| crystal | symmetry | case | functional | calculated band gap [eV] | experiment |
|---|---|---|---|---|---|
| wurtzite InAs | - | (10-10) surface plane, thickness t = 14.9 Å | r2SCAN meta-GGA | 0.7 | InAs (wurtzite, P63mc): band gap 0.48 eV (nanostructure, 10 K, polarized photocurrent spectroscopy) |
| Cs2Se3 | Cmc21 | (100) surface plane, thickness t = 4.1 Å | PBE0@PBE | 3.1 | - |
| SrMgAlTaO6 | F-43m | - | GW (G₀W₀@PBE) | 3.2 | - |
| ordered Ta0.5Nb0.5As0.5P0.5 | Imm2 | (010) surface plane, thickness t = 5.2 Å | DFT (PBE) | 0.0 | - |
| ordered Cd0.5Zn0.5Se0.5Te0.5 | R3m | (11-20) surface plane, thickness t = 8.6 Å | WC | 1.4 | - |
| BN | F-43m | - | PBE0@PBE | 6.5 | band gap 6.0 eV (cubic, uncertainty 0.5 eV, X-ray emission spectra) |
| CsI | Fm-3m | (001) surface, 7.6 Å film | DFT (PBE) | 3.9 | bulk CsI (Pm-3m): band gap 6.2 eV |
| Al | Fm-3m | (110) surface, 12.8 Å film | DFT (PBE) | 0.0 | bulk Al (Fm-3m): band gap 0 eV (a metal, no gap) |
| beta-CsCl | - | (001) surface plane, thickness t = 10.3 Å | HSE06@PBE | 5.9 | bulk CsCl (CsCl type, Pm-3m): band gap 8.3 eV (mostly low-temperature values) |
| MgBrI | P3m1 | ultrathin sheet, 3L | HSE06@PBE | 4.2 | - |
| BiSbSeTe2 | R3m | ultrathin sheet, layer count 1 | PBEsol+D3 | 0.7 | - |
| cubic NbC | - | (001) surface plane, thickness t = 9.0 Å | DFT-LDA | 0.0 | bulk NbC (NaCl type, Fm-3m): band gap 0 eV (a metal, no gap) |
| β-Sn3N4 | - | - | HSE06 hybrid DFT | 1.4 | Sn3N4 (γ, spinel, Fd-3m): band gap 1.55 eV |
| wurtzite GaP | - | (11-20) surface plane, thickness t = 5.8 Å | DFT (PBE) | 1.2 | GaP (P63mc): band gap 2.19 eV (nanostructure, film, 10 K, photoluminescence excitation) |
| SnSiO4 | I41/amd | - | HSE06@PBE | 3.7 | - |
| Hf4Al2CN | P-3m1 | (11-20) surface, 6.4 Å film | DFT (PBEsol) | 0.0 | - |
| AlInO3 | Cm | - | HSE06@PBE | 3.4 | - |
| SnKAs | - | (10-10)-cut slab, t ≈ 7 Å, outermost As atoms replaced with P | DFT (PBEsol) | 0.4 | - |
| 2H-GaAs | - | - | GLLB-SC | 0.9 | GaAs (F-43m): band gap 1.4 eV (300 K) |
| stishovite (SiO2) | P42/mnm | (001) surface plane, thickness t = 12.1 Å | PBE+D3(BJ) | 2.4 | bulk SiO2 (P42/mnm): optical gap 8.75 eV (single crystal, 290 K, optical absorption threshold) |
| Ag2AlGaAs2I2 | C2 | - | DFT (PBEsol) | 0.6 | - |
| CoNiSi2 | P21 | - | PW91 | 0.0 | - |
| PtPdSi | Pm | - | DFT (PBE) | 0.0 | - |
| Au8Pb3Ge | P-4m2 | - | r2SCAN meta-GGA | 0.0 | - |